Calculated properties

compound & space group & case & functional & remark & result & expt. \\
\hline
Cu$_{2}$ZnSnS$_{3}$Se & P1, no. 1 & +3.6% uniaxial deformation along [010] & PBE0 & - & calculated minimum vertical band gap 1.821 eV & - \\
NbSi$_{4}$C$_{5}$ & I$\bar{4}$m2, no. 119 & -0.5% uniaxial deformation along [001] & DFT (PBE) & - & lattice parameter a 3.142 Å; lattice constant c 22.77 Å; density 3.920 g cm⁻³; mean distance to the closest neighbouring atom 1.922 Å; shortest center-to-vertex distance in the Nb coordination polyhedron 2.082 Å; longest Nb bond length in the first coordination shell 2.082 Å & - \\
rutile IrO$_{2}$ & - & +2% uniaxial deformation along [001] & DFT (LDA) & without LO-TO splitting & highest phonon wavenumber at q = 0 (without LO–TO splitting) 792 cm⁻¹ & unstrained IrO2 (rutile, P42/mnm): highest zone-centre phonon 752 cm⁻¹ (A1g, highest of Raman-active modes only, Raman scattering) \\
HfZr$_{2}$VN$_{4}$ & Pmm2, no. 25 & -2.4% uniaxial deformation along [010] & DFT (PBE) & - & volume per atom 11 Å3/atom & - \\
CaFe$_{2}$Si$_{4}$O$_{12}$ & C2, no. 5 & - & DFT (r2SCAN) & not the ground state; doubtful: differences from other cells or methods may come from unequal k-meshes, smearings or other settings & maximum local spin moment 3.986 Bohr magnetons & - \\
BaFe$_{2}$P$_{2}$O$_{8}$ & P$\bar{1}$, no. 2 & +0.8% uniaxial deformation along [010] & DFT (r2SCAN) & doubtful: the cell's symmetry or starting geometry may have kept it from a lower structure & energy difference ΔE with respect to the unstrained lattice 1.745 meV atom⁻¹; uniaxial normal stress (compression negative) 2.223 GPa & - \\
ordered Hf$_{0.25}$Ti$_{0.75}$Si & Pm, no. 6 & +2% biaxial strain parallel to (001), zero out-of-plane strain & DFT (PBEsol) & - & mean distance to the closest neighbouring atom 2.530 Å; shortest center-to-vertex distance in the Ti coordination polyhedron 2.578 Å; longest Ti bond length in the first coordination shell 2.832 Å & - \\
YScInN$_{3}$ & I4mm, no. 107 & -2% biaxial strain parallel to (100) & DFT (PBEsol) & without LO-TO splitting & highest phonon wavenumber at q = 0 (without LO–TO splitting) 610 cm⁻¹ & - \\
Ta$_{2}$Nb$_{2}$Mo$_{2}$C$_{3}$ & C2/m, no. 12 & +3% biaxial strain parallel to (001) & MACE-MPA-0 (machine-learned potential) & - & volume per atom 14 Å3/atom & - \\
HfNbN$_{2}$ & P$\bar{6}$m2, no. 187 & - & DFT (PBE) & - & formation energy from the elements -1.4 eV atom⁻¹ & - \\
Li2O & Fm-3m & +2.4% biaxial strain in the (001) plane & DFT (PBEsol) & - & static k value 8 & Li2O (Fm-3m): static permittivity 8.06 (by infrared reflectivity, on a single crystal) \\
YGaN$_{2}$ & I4$_{1}$/amd, no. 141 & - & PET-OMat-S (machine-learned potential) & without LO-TO splitting & highest phonon wavenumber at q = 0 (without LO–TO splitting) 605 cm⁻¹ & - \\
alpha-CaAlF$_{5}$ & - & - & PBE+D3(BJ) & - & calculated minimum vertical band gap 7.116 eV & - \\
Mo6C5 & C2/m & +0.8% biaxial strain in the (001) plane & LAK & - & electronic density of states near the Fermi level (within about 0.4 eV) 0.580 states/eV per atom; energy difference ΔE with respect to the unstrained lattice 1.361 meV atom⁻¹; mean biaxial stress (tension positive) 2.324 GPa & - \\
Hf$_{2}$Zr$_{3}$TiN$_{6}$ & P3m1, no. 156 & - & r2SCAN+rVV10 & - & electronic density of states near the Fermi level (within about 0.4 eV) 0.323 states/eV per atom & - \\
Y$_{2}$AuCuSb$_{4}$ & P$\bar{4}$m2, no. 115 & - & DFT (PBEsol) & - & lattice parameter a 4.295 Å; lattice constant c 9.832 Å; density 8.473 g cm⁻³; mean distance to the closest neighbouring atom 2.920 Å; shortest center-to-vertex distance in the Cu coordination polyhedron 2.756 Å; longest Cu bond length in the first coordination shell 3.288 Å & - \\
Pd$_{3}$Sn & P$\bar{6}$m2, no. 187 & +2.4% biaxial strain parallel to (0001) & SevenNet-0 (machine-learned potential) & - & volume per atom 18 Å3/atom & unstrained Pd3Sn (Pm-3m): volume 15.71 Å³/atom (diffraction) \\
GeSi2O6 & C2 & -1.6% uniaxial strain along [001] & rigid-ion Morse (force field) & - & energy difference ΔE with respect to the unstrained lattice 0.851 meV atom⁻¹; uniaxial normal stress (compression negative) -1.220 GPa & - \\
scrutinyite-type SnO$_{2}$ & - & at a pressure of 6 GPa & DFT (r2SCAN) & doubtful & harmonic mean of the directional hole effective masses 1.621 m0 & - \\
Cr$_{3}$Fe$_{3}$Ni$_{2}$C$_{2}$ & P$\bar{4}$m2, no. 115 & -1.6% uniaxial deformation along [110] & DFT (PBEsol) & doubtful & magnetization M 0.6 μB/atom & - \\
SiTiN$_{2}$ & R$\bar{3}$m, no. 166 & at a pressure of 15 GPa & DFT (PBEsol) & - & volume per atom 8 Å3/atom & - \\
ordered CdS$_{0.25}$Se$_{0.5}$Te$_{0.25}$ & Pmm2, no. 25 & -2% uniaxial deformation along [010] & optB88-vdW & - & volume per atom 30 Å3/atom & - \\
Ag3Cu3Sn2 & Pmm2 & - & PET-MAD-S 1.6 (machine-learned potential) & - & K$_{0}$ 96 GPa & - \\
ordered W$_{0.8}$Mo$_{0.2}$ & R$\bar{3}$m, no. 166 & +1% biaxial strain parallel to (0001) & DFT (PBEsol) & - & lattice parameter a 4.497 Å; lattice constant c 13.53 Å; density 17.48 g cm⁻³; mean distance to the closest neighbouring atom 2.705 Å; shortest center-to-vertex distance in the W coordination polyhedron 2.704 Å; longest W bond length in the first coordination shell 2.750 Å & - \\